Q: What does r2SCAN give for LiSH (Cc)?
A: The calculated band gap is 4.00 eV.

Q: What does r2SCAN give for BiWO3 (Pm-3m)?
A: The calculated band gap is 0.00 eV.

Task: estimate the GW (G₀W₀@r²SCAN) result for PtSiS (Pbca).
Answer: calculated band gap 1.77 eV

Q: What does rev-vdW-DF2 give for NaCuO (Cmcm, orthorhombic)?
A: The calculated band gap is 1.11 eV.

Q: What does HSE06 give for Na₃AgBr₄ (Pm3̄m, cubic)?
A: The calculated band gap is 2.68 eV.

Q: What does HSE06 give for Hg₅Cl₄ (C2/m, monoclinic)?
A: The calculated band gap is 2.68 eV.

Task: estimate the r²SCAN+rVV10 result for PbBi₂Si₂O₈ (R3̄m, rhombohedral).
Answer: calculated band gap 2.22 eV

Experimentally, RhI3 (C2/m) has an optical gap of 1.2 eV (powder).
Q: What does HSE06 give for RhI3 (C2/m)?
A: The calculated band gap is 1.90 eV.

Task: estimate the HSE06 result for Ti₂Ni₂InSb (P4̄m2, tetragonal).
Answer: calculated band gap 0.52 eV

Task: estimate the r2SCAN result for Y2MgTlPb2 (Immm) (no spin).
Answer: calculated band gap 0.00 eV

Q: What does r2SCAN give for Al₂Ti₈N₉ (P3m1, trigonal) (ISPIN = 1)?
A: The calculated band gap is 0.00 eV.

Task: estimate the r2SCAN result for AgSn₃SbTe₅ (R3m, rhombohedral).
Answer: calculated band gap 0.23 eV